Compound; Space group; System; Functional; Remark; Ionization energy [eV]; experiment
alpha-quartz silica (0001); P3_221; 5.5 Å film; HSE06@PBE; -; 9.67; SiO2 (amorphous): ionisation energy 9.4 eV
rhombohedral Se2 Sn1 Zn1; R3m; 2D sheet, 4 layers; r2SCAN+D3(BJ); doubtful; 6.42; -
bronze-phase titanium dioxide (001); -; 12.5 Å film; DFT-LDA; -; 7.21; TiO2 (P42/mnm): ionisation energy 7.57 eV (single crystal, (001) face, UPS work function plus XPS valence-band edge)
rhombohedral Cl1 O3 Rb1 (11-20); R3m; 12.1 Å film; HSE06@PBE; -; 7.46; -
cubic AlSb (aluminum antimonide); F-43m; (110) surface, 13.2 Å film; HSE06@PBE; -; 5.15; ionisation energy 5.22 eV (single crystal, (110) face, 2e+17 carriers per cm³, 300 K, p-type, photoemission threshold)
monoclinic Al4 Ge1 O8 (001); C2/m; 15.2 Å film; DFT (PBE); -; 6.58; -
trigonal Al1 Ga1 N2 (11-20); P3m1; 6.3 Å film; DFT (PBE); -; 5.85; -
monoclinic Mo1 Pt1 S3 Se1; Pm; 2D sheet, 1 layer; r2SCAN+rVV10; doubtful; 6.00; -
tetragonal germanium dioxide (100); -; 11.1 Å film; DFT (PBEsol); -; 8.38; -
rhombohedral C3 Si1 (11-20); R3m; 4.3 Å film; DFT (PBE); -; 4.67; -
Pt1 S4 Sn1; -; 2D sheet; DFT (PBEsol); -; 6.07; -
3R-molybdenum disulfide; -; 2D sheet, 4 layers; PBE+D3(BJ); doubtful; 5.06; MoS2 (2H monolayer, P63/mmc): ionisation energy 6.02 eV (monolayer, UPS)
hexagonal BAs (boron arsenide); P6_3/mmc; 2D sheet, 1 layer; DFT-LDA; -; 5.10; -
rhombohedral Cd1 S2 Sn1; R3m; 2D sheet, 2 layers; rev-vdW-DF2; doubtful; 6.44; -
Ga3Al2Sb5; R3m; (11-20) surface, 8.7 Å film; DFT (PBE); -; 4.67; -
CdHgSSe; P3m1; (11-20) surface, 6.5 Å film; DFT (PBE); -; 5.79; -
wurtzite AlN; P63mc; (10-10) surface, 16.3 Å film; BLYP; -; 5.25; AlN (P63mc): ionisation energy 9.5 eV (air-exposed epitaxial film, unchanged after sputter and anneal, synchrotron ARUPS)
rhombohedral Al1 Ga1 O3 (0001); R-3; 8.9 Å film; DFT (PBE); -; 6.55; -
MgBeO2; P3m1; (11-20) surface, 13.5 Å film; DFT-LDA; -; 5.52; -
Pb2ZrTiO6; Amm2; (010) surface, 12.0 Å film; DFT-LDA; -; 5.76; -
HfZr2TiSe8; P2/m; sheet, 2 layers; rev-vdW-DF2; -; 5.55; -
Li2GaAlO4; C2/m; (010) surface, 4.3 Å film; r2SCAN+rVV10; -; 5.60; -
α-SnSe; Pnma; sheet, 1 layer; HSE06@PBE; -; 4.56; SnSe (orthorhombic (GeS-type, Pnma)): ionisation energy 4.92 eV ((100) face, XPS secondary cut-off)
orthorhombic PbO (lead(II) oxide); Pmn2_1; 2D sheet, 1 layer; rev-vdW-DF2; -; 4.89; -